Simulation summary

SrLi4CTe (space group #160), at 6 GPa
functional: r²SCANh
computed lowest direct bandgap: 1.329 eV

GeSnO4 (space group Cmmm)
functional: PBE
computed lowest direct bandgap: 0.707 eV

MoSSe (space group P63mc), +2.4% biaxial strain in the (0001) plane
functional: LDA
computed lowest direct bandgap: 1.401 eV

ZrSSe, 2D form
functional: HSE06
computed lowest direct bandgap: 2.078 eV

MgCdZnO3 (space group #156), -3% biaxial strain in the (0001) plane
functional: GW (G₀W₀@PBE)
computed lowest direct bandgap: 2.433 eV

Pb2HfSnO6 (space group P4/mmm), on the lattice of Pb2TiSnO6
functional: PBE
computed lowest direct bandgap: 2.577 eV

Bi3SbTe6, 2D form
functional: PBEsol
computed lowest direct bandgap: 1.111 eV

orthorhombic ZnGeN2 (space group #33)
functional: optB88-vdW
computed lowest direct bandgap: 1.651 eV
experiment: band gap = 3.4 eV (beta-NaFeO2-type orthorhombic, powder, UV-vis diffuse reflectance)

cubic PbZrO3
functional: PBE
computed lowest direct bandgap: 2.403 eV

Ta2O5 (space group Cmmm), -1% biaxial strain in the (100) plane
functional: optB88-vdW
computed lowest direct bandgap: 3.002 eV
experiment: unstrained Ta2O5 (Amm2): band gap = 4.0 eV (powder, diffuse reflectance)

SnHgSeTe, 2D form, +2.25% biaxial strain in its plane
functional: PBEsol
computed lowest direct bandgap: 0.508 eV

Hf3Sn3N8 (space group #166), on the lattice of Hf3Ge3N8
functional: PBEsol
computed lowest direct bandgap: 0.486 eV